Crystal; Space group; Case; Theory; Remark; Result; measured
tetragonal Ba₃In₂O₆; I4/mmm; shear strain of +4.5% between the [110] and [001] directions; r²SCAN; -; theoretical Eg 1.37 eV; unstrained Ba3In2O6 (tetragonal, I4/mmm): band gap = 2.8 eV (powder)
Heusler MnPd₂In; -; -; r2SCAN-L; -; magnetic moment per atom 1.08 μB per atom; -
hexagonal AlB₂; P6/mmm; -; DFT-LDA; -; electronic density of states near the Fermi level (within about 0.4 eV) 0.123 states/eV per atom; -
orthorhombic Li₂SiS₃; Cmc2₁; at 8 GPa; r²SCAN; without LO-TO splitting; top zone-centre optical mode 636 cm⁻¹; -
monoclinic HfSn₂PtS₈; C2/m; -; PET-OMAD-S (machine-learned potential); -; average volume per atom 22.0 Å³/atom; -
W; Pm-3n; -; r²SCAN; -; "lattice constant a 5.053 Å; mass density 18.92 g/cm^3; mean nearest-neighbor separation 2.601 Å; average distance between W and its 12 nearest neighbours 2.889 Å"; a = 5.04 Å (β, cubic), density = 19.1 g/cm³ (β (A15, Cr3Si type), pycnometric)
monoclinic Ba₂Ga₄Te₃Se₅; Pm; -; GGA-PBEsol; -; average electron effective mass 0.32 m_e; -
Cu4Zn2Sn2Se7S; P1; at 1.5 GPa; PET-MAD-S 1.6 (machine-learned potential); without LO-TO splitting; top zone-centre optical mode 302 cm⁻¹; -
rhombohedral SrNiF₆; R3̄m; (112̄0) in-plane biaxial strain of -3%; r²SCAN; -; "lattice constant a 7.000 Å; length of lattice vector c 6.427 Å; mass density 4.622 g/cm^3; mean nearest-neighbor separation 1.864 Å; minimum distance from Ni to its nearest neighbors 1.764 Å; d_max from Ni to its first coordination shell 1.768 Å"; unstrained SrNiF6 (R-3m): a = 7.074, c = 6.656 Å (diffraction)
Sr2Ag8ZnHg; P-6m2; -; HSE; -; theoretical Eg 0.00 eV; -
rhombohedral perovskite LaAlO₃; -; -; GGA-PBEsol; -; "lowest optical-branch frequency at the BZ center (negative for an imaginary mode) 25.92 cm⁻¹; κl,avg (300 K) 8.326 W/(m K); κL perpendicular to c at room temperature 7.626 W/(m K); phonon thermal conductivity along the c-axis at room temperature 9.725 W/(m K); mean phonon thermal conductivity κph at room temperature, excluding phonon-isotope scattering 8.333 W/(m K)"; thermal conductivity = 0.32 W/(cm K) (single crystal, substrate at superconducting YBCO bolometer operating temperature), thermal conductivity = 11.5 W/(m K) (295 K, dc heated bar)
NaCl-type InAs; -; (001) in-plane biaxial strain of -2%; HISS; without LO-TO splitting; top zone-centre optical mode 141 cm⁻¹; unstrained InAs (F-43m): highest zone-centre phonon = 216.3 cm⁻¹ (Raman line scan)
rhombohedral Ga₂Te₃; R3̄m; -; r2SCAN+rVV10; without LO-TO splitting; top zone-centre optical mode 183 cm⁻¹; -
tetragonal BaMnGa₂Ge; P4/mmm; -; N12; -; average volume per atom 20.0 Å³/atom; -
orthorhombic ordered AlP₀.₂₅As₀.₇₅; Amm2; -; WC; -; hole conductivity effective mass (directional harmonic mean) 0.254 m_e; -
monoclinic CaEuSn₄; P2/m; -; HSE; -; average volume per atom 31.3 Å³/atom; -
monoclinic RbK₂TlCl₄; P2/m; -; AK13; doubtful; hole conductivity effective mass (directional harmonic mean) 3.061 m_e; -
orthorhombic WCoCu; Imm2; -; optB88-vdW; -; "electronic density of states near the Fermi level (within about 0.2 eV) 0.665 states/eV per atom; average Fermi velocity 3.682 10⁵ m/s"; -
orthorhombic BaSr₃SbBr₅; Imm2; (010) in-plane biaxial strain of -1.6%; GGA-PBEsol; -; "strain-induced change in total energy 3.112 meV per atom; average in-plane normal stress (+ tensile, − compressive) -0.878 GPa"; -
hexagonal Ag₃In; P6̄m2; -; N12-SX; -; electronic density of states near the Fermi level (within about 0.2 eV) 0.181 states/eV per atom; -
trigonal Zr₂CrN; P3̄m1; -; GGA-PBEsol; -; "electronic density of states near the Fermi level (within about 0.4 eV) 0.664 states/eV per atom; Hill shear modulus 80.01 GPa; Hill-averaged Young's modulus 198.9 GPa; single-crystal elastic constant C11 272.9 GPa; single-crystal elastic constant C12 86.75 GPa; single-crystal elastic constant C13 55.71 GPa"; -
triclinic Cd₂Mg₃ZnTe₆; P1; -; GGA-PBEsol; -; "orientationally averaged electronic relative permittivity εr,∞ 7.015; n∞ (orientational average) 2.649"; -
Ti3Zn2Ge; P4/mmm; -; PET-OMat-S (machine-learned potential); without LO-TO splitting; top zone-centre optical mode 255 cm⁻¹; -
monoclinic KRbLaAsSe₄; P2/m; -; r²SCAN; -; formation energy from the elements -1.29 eV per atom; -
monoclinic Mg₂ZnC₃N₆; C2/m; -; r²SCAN; -; static dielectric constant 10.8; -
tetragonal CaTl₂GeSe₄; I4̄2m; -; GGA-PBEsol; -; theoretical minimum direct band gap 0.495 eV; -
TaIrCo; P63/mmc; -; RPA@r2SCAN; doubtful: it includes the strain energy of another functional's geometry; formation energy from the elements -0.43 eV per atom; -
Au3Al; P63/mmc; -; MS0; -; theoretical Eg 0.00 eV; -
orthorhombic Al₃Ni₂; Immm; (100) in-plane biaxial strain of -1%; PET-MAD-S 1.6 (machine-learned potential); -; "strain-induced change in total energy 1.765 meV per atom; average in-plane normal stress (+ tensile, − compressive) -2.275 GPa"; -
monoclinic Zn₇S₄TeSe₂; Cm; -; r²SCAN; -; average electron effective mass 0.16 m_e; -
orthorhombic BaSi₆N₈O; Imm2; (001) in-plane biaxial strain of -3.6%; r²SCAN; -; average volume per atom 11.3 Å³/atom; -
tetragonal AuPd; I4₁/amd; at the lattice parameters of PtPd; DFT-LDA; -; theoretical Eg 0.00 eV; -